Simulation summary

| crystal | space group | case | theory | remark | result | experimental value |
|---|---|---|---|---|---|---|
| CrTaO₄ | P2/m | - | r²SCAN+U | - | elastic shear modulus 61 GPa; modulus of elasticity 158 GPa | CrTaO4 (alloy, P42/mnm): shear modulus 107 GPa, Young's modulus 268 GPa |
| LuV(BO₃)₂ | R-3 | temperature: 300, grain: 50 | Boltzmann equation in the hybrid HSE06 | without scattering by spins | direction-averaged lattice thermal conductivity κ_lat at 300 K from the HSE06 phonon BTE 10.63 W/m·K; HSE06-BTE phonon thermal conductivity at 300 K, minimised over all directions 9.51 W/m·K; highest-to-lowest directional ratio of lattice thermal conductivity κ_l at 300 K obtained by solving the BTE with HSE06 1.18; κ_l,avg (HSE06, T = 300 K, grain size 50 nm) 4.9 W/m·K | - |
| Li₃Pb₂Lu₃Te₈(01-15) | R-3m | - | r²SCAN+rVV10 | - | E_surf 0.45 J/m2 | - |
| CuAu₂TaTe₄(100) | P-42m | - | DFT-r2SCAN | may be polar | E_surf 0.43 J/m2 | - |
| alpha-Si₃N₄ | P31c | temperature: 300 | DFT-HSE06 | - | lattice thermal cond. κ_latt ∥ c (T = 300 K, HSE06, Boltzmann eq.) 176.27 W/m·K | thermal conductivity 59 W/(m K) (300 K) |
| Na₂FeRhO₄ | P2/m | - | r²SCAN+U | - | B_0 130 GPa | - |
| LiFeAs | P4/nmm | double counting: fixed, bands: r2scan, kelvin: 600, wavelength: 5000 | r²SCAN+DMFT at 600 K with no U on the anions and a fixed double counting, paramagnetic, from the conductivity under 0.5 eV | - | DMFT plasma frequency from the optical conductivity below 0.5 eV 2.49 eV | - |
| BeCo₂S₄ | Fd-3m | - | DFT-HSE06 | - | calculated energy gap 1.43 eV | - |